DFT results

Formula; Space group; Case; Functional; Remark; ω_max(Γ) [cm^-1]; expt.
Sc2InAlO6; No. 146; -; MACE-MPA-0 (machine-learned potential); without LO-TO splitting; 631; -
Au5CuSn6; No. 164; -; SevenNet-0 (machine-learned potential); without LO-TO splitting; 157; -
Zn4S3Se; No. 156; at p = 4.5 GPa; GGA-PBEsol; without LO-TO splitting; 359; -
RuIrO4; No. 65; -; DFT-LDA; without LO-TO splitting; 763; -
SrCaHf2O6; No. 123; -; SevenNet-l3i5 (machine-learned potential); without LO-TO splitting; 827; -
Cu3Au-type PdCu3; -; -; r²SCAN+rVV10; without LO-TO splitting; 251; -
Na2Sb2TeSe3; Pm; -3% biaxial strain in the (001) plane; GGA-PBEsol; without LO-TO splitting; 200; -
Ni3S2; No. 155; +3% equibiaxial strain in (0001); MACE-MPA-0 (machine-learned potential); without LO-TO splitting; 262; unstrained Ni3S2 (R32): highest zone-centre phonon = 351 cm⁻¹ (Raman)
YSc2N3; No. 164; under uniaxial strain of +1.6% in the [1-100] direction; GGA-PBEsol; without LO-TO splitting; 606; -
ZrCrN2; No. 187; -; PET-OMat-S (machine-learned potential); without LO-TO splitting; 596; -
CuGaSeTe; No. 24; -; PET-MAD-S 1.6 (machine-learned potential); without LO-TO splitting; 218; -
delafossite CuInO2; No. 166; -; r²SCAN; without LO-TO splitting; 669; highest zone-centre phonon = 678 cm⁻¹ (3-layer polytype, powder, Raman)
Sr2InNbS6; Pmm2; -; PET-OMat-S (machine-learned potential); without LO-TO splitting; 418; -
Mg3Zn5Te8; Pm; -; MACE-MPA-0 (machine-learned potential); without LO-TO splitting; 257; -
GeSi3; No. 10; under uniaxial strain of +1% in the [100] direction; Tersoff (force field); without LO-TO splitting; 524; Si0.75Ge0.25 (diamond-type random alloy, Fd-3m): highest zone-centre phonon = 502 cm⁻¹ (film, 300 K, Raman scattering)
RbScRu2O6; No. 123; -; SevenNet-l3i5 (machine-learned potential); without LO-TO splitting; 839; -
GeSi14C; No. 156; -; GFN1-xTB (tight binding); without LO-TO splitting; 645; -
Hg6SSe2Te3; P3m1; -; PET-OMat-S (machine-learned potential); without LO-TO splitting; 226; -
Sn2GePb; P-4m2; -; GGA-PBEsol; without LO-TO splitting; 200; -
Cd2SSe; No. 115; -; Stillinger-Weber (force field); without LO-TO splitting; 368; -
NaInO2; No. 166; -; GGA-PBEsol; without LO-TO splitting; 532; -
TeMoO6; -; atomically thin sheet; PET-MAD-S 1.6 (machine-learned potential); without LO-TO splitting; 1002; -
tetragonal ZrO2; -; -; DFT-LDA; without LO-TO splitting; 662; highest zone-centre phonon = 648 cm⁻¹ (tetragonal, powder, Raman spectroscopy)
CdCl2; -; atomically thin sheet, uniaxial strain ε_yy = +1%, y in-plane and ⊥ shortest lattice vector; DFT-LDA; without LO-TO splitting; 240; -